First-principles data

[DFT-r2SCAN] YScPt2Ag2 (#6): cell volume per atom = 19.2 Å^3/atom
[MACE-MPA-0 (machine-learned potential)] wurtzite CdO (#186): cell volume per atom = 17.0 Å^3/atom [observed: CdO (Fm-3m): volume = 12.95 Å³/atom (diffraction)]
[DFT-PBEsol] In2PN (Pmc21): cell volume per atom = 19.9 Å^3/atom
[vdW-DF3-opt2] Sn2PtSe6 (#148): cell volume per atom = 24.3 Å^3/atom
[PET-OMat-S (machine-learned potential)] Ca3FeN3 (Cmcm): cell volume per atom = 15.4 Å^3/atom
[DFT-PBEsol] TiNb5C2As2 (#38): cell volume per atom = 14.3 Å^3/atom
[DFT-r2SCAN] Y8FeSb3Te2Se2 (#12): cell volume per atom = 27.7 Å^3/atom
[DFT-r2SCAN] NiAl2 (C2/m): cell volume per atom = 13.2 Å^3/atom
[DFT-r2SCAN] GaAl3P2Sb2 (#8): cell volume per atom = 24.5 Å^3/atom
[SevenNet-l3i5 (machine-learned potential)] HgGa4Sb4Te (Cm): cell volume per atom = 31.0 Å^3/atom
[rVV10] LaTlI (#164): cell volume per atom = 37.8 Å^3/atom
[rev-vdW-DF2] Nb9Te4Se2 (#12): cell volume per atom = 21.5 Å^3/atom
[DFT-PBEsol] PtNiAgAl3 (#156): cell volume per atom = 14.5 Å^3/atom
[rev-vdW-DF2] CdSn2S3 (#139): cell volume per atom = 23.4 Å^3/atom
[rev-vdW-DF2] Ga4Se3S (Cm): cell volume per atom = 24.2 Å^3/atom
[PET-OMat-S (machine-learned potential)] CsCaI3 (#167): cell volume per atom = 47.7 Å^3/atom
[DFT-PBEsol] Ir4PtCu (#38): cell volume per atom = 13.9 Å^3/atom
[DFT-PBEsol] alpha-LiAlO2 (R-3m): cell volume per atom = 8.0 Å^3/atom [observed: LiAlO2 (P41212): volume = 10.52 Å³/atom (diffraction)]
[mBEEF] La4Co2PdAuC2 (#139): cell volume per atom = 20.3 Å^3/atom
[MACE-MPA-0 (machine-learned potential)] Ba6Hf3ZrO14 (#38): cell volume per atom = 16.3 Å^3/atom
[rigid-ion Morse (force field)] MgAl2O4 (#63): cell volume per atom = 8.5 Å^3/atom [observed: MgAl2O4 (Fd-3m): volume = 9.42 Å³/atom (diffraction)]
[DFT-r2SCAN] spinel CdAl2O4 (#227): cell volume per atom = 10.5 Å^3/atom
[DFT-HSE06] Ge2Si (#164): cell volume per atom = 21.9 Å^3/atom
[SevenNet-0 (machine-learned potential)] SnHgS2 (#2) (remark: doubtful): cell volume per atom = 25.7 Å^3/atom